First-principles data

| compound | symmetry | experiment | method | remark | result |
|---|---|---|---|---|---|
| CGe4 | C2/m, No. 12 | - | PET-OMat-S (machine-learned potential) | - | ΘD (elastic) 395.8 K |
| GeO8Zr3 | P-43m, No. 215 | - | MACE-MPA-0 (machine-learned potential) | - | G_Hill 81.64 GPa; VRH Young's modulus 219.0 GPa; C11 373.4 GPa; C12 158.5 GPa; C44 67.88 GPa; VRH Poisson's ratio 0.341 |
| In4GaPAs4 | Imm2 | - | DFT (PBEsol) | without LO-TO splitting | top zone-centre optical mode 311 cm^-1 |
| BeCd2S4Zn | R3m, No. 160 | - | PET-OMAD-S (machine-learned potential) | - | enthalpy of formation -0.7 eV per atom |
| magnesium pyrovanadate | C2/m, No. 12 | - | M08-SO | - | calculated E_gap 7.2 eV |
| molybdenum dinitride | P-6m2, No. 187 | - | DFT (PBEsol) | - | calculated E_gap 1.0 eV |
| Ba3O4Pt | I4/mmm, No. 139 | - | DFT (PBEsol) | - | enthalpy of formation -2.1 eV per atom |
| Ba2HfO6Pt | Fm-3m, No. 225 | - | DFT (PBEsol) | - | static k value 20 |
| CuMoZn | P4mm, No. 99 | - | HSE06 hybrid DFT | without LO-TO splitting | top zone-centre optical mode 244 cm^-1 |
| CdHg4Se2Te3 | R3m | - | r2SCAN meta-GGA | - | softest optical mode frequency at q = 0 (negative if unstable) 15.43 cm^-1 |
| In2ZnSnN4 | Pm | - | DFT (PBEsol) | - | average nearest-neighbor distance at the 4-coordinate In site 2.143 Å |
| GaAg3 | P-6m2 | - | DFT-LDA | - | enthalpy of formation 0.0 eV per atom |
| dihafnium nitride | P-3m1, No. 164 | - | PET-OMat-S (machine-learned potential) | - | V/N 16 Å³ per atom |
| germanium dioxide | Pa-3, No. 205 | GeO2 (rutile-type, P42/mnm): highest zone-centre phonon 873 cm⁻¹ (300 K, micro-Raman spectroscopy) | DFT (PBEsol) | without LO-TO splitting | top zone-centre optical mode 685 cm^-1 |
| Mn3SiV2 | R-3m, No. 166 | - | r2SCAN meta-GGA | doubtful | enthalpy of formation -0.2 eV per atom |
| LiGaSSe | Cm | - | rVV10 | - | enthalpy of formation -0.9 eV per atom |